We ran r²SCAN on monoclinic Al3 Pr1 Pt2 in C2/m (remark: 4f moments left out) and found that its net spin moment is 0.00 Bohr magnetons per atom. We ran r²SCAN on La3Si in Pnma and found that its bulk modulus K is 33 GPa. When a H interstitial in orthorhombic La3 Ni3 Zn1 in Cmcm is calculated with r²SCAN, the binding energy of a single interstitial H atom is 0.57 eV, the relaxation volume Ω_rel of an interstitial hydrogen atom is 3.7 Å^3 and the change in the cell's net magnetic moment due to a single hydrogen interstitial is 0.00 Bohr magnetons. We ran r²SCAN on KYCu2O4 in P4/mmm and found that its ΔHf is -1.89 eV/atom. We ran r²SCAN on the (111) face of monoclinic Co5 Ir2 in C2/m and found that its work function is 4.75 eV. When face-centered cubic Mg is calculated with r2SCAN+rVV10, the volume is 22.6 Å³/atom. As measured, Mg (P63/mmc) has a volume of 23.24 Å³/atom (diffraction). When KPt2Se3 in R-3m is calculated with r2SCAN+rVV10, the volume is 24.9 Å³/atom. When orthorhombic Ag2 Cd1 Se4 Si1 in Pmn21 is calculated with HSE, the net spin moment is 0.00 Bohr magnetons per atom. When Mn incorporated on the P sublattice in wurtzite-derived Mg2PN3 is calculated with r2SCAN, against HSE06's band edges, the donor transition level below the conduction band minimum is 4.27 eV, the acceptor ionisation energy (EA − EV) is 2.67 eV and the distance of the deepest charge transition level from the closer band edge is 2.40 eV. We ran r²SCAN on the (010) surface of Dy3Sb2Se in Immm and found that its molecular H2 adsorption energy (DFT, r2SCAN) is -0.21 eV. When tetragonal Ag2 Cd1 Si1 Te4 in I-42m is calculated with r²SCAN, the density is 5.70 g cm⁻³, the ΔE vs. competing phases is 5 meV atom⁻¹ and the cohesive energy per atom is 2.79 eV/atom. When the (001) face of scheelite-type SrMoO4 is calculated with r²SCAN, the E_vac − E_VBM is 7.40 eV.